aluminum tantalate (AlTaO4) (Cmc21), biaxial ε∥ = -0.75%, (001) plane; PET-OMat-S (machine-learned potential); atomic volume: 12.2 Å^3/atom [experiment: unstrained AlTaO4 (C2/m): volume = 11.73 Å³/atom (diffraction)]
AlInGa2O6 (P-3m1), biaxial ε∥ = -0.75%, (10-10) plane; PBE (remark: doubtful); hole effective mass (harmonic mean over directions): 1.874 m_e
Mo5W3 (Im-3m); PBE; lattice constant a: 6.334 Å; D_calc: 13.48 g/cm^3; average distance from each atom to its closest neighbor: 2.743 Å
KLaSn2O6 (Amm2), biaxial ε∥ = -2%, (010) plane; HSE06@PBE; computed band gap: 3.02 eV